## Ba2O6TiZr in P4/mmm, No. 123, starting from the P4mm structure
DFT (PBEsol) results
mean atomic volume: 13.7 Å³ per atom

## LiFePO4 (lithium iron(II) phosphate) in Pnma, No. 62
DFT (PBEsol) results
remark: not the ground state
unit cell dimension a: 10.23 Å
cell parameter along the b axis: 5.965 Å
unit-cell parameter c: 4.680 Å
density: 3.669 g cm⁻³
mean nearest-neighbour distance: 1.695 Å
minimum distance from Fe to any other atom: 2.034 Å
observed: a = 10.324, b = 6.006, c = 4.69 Å (293 K, diffraction, on the paper's own axes), density = 3.5 g/cm³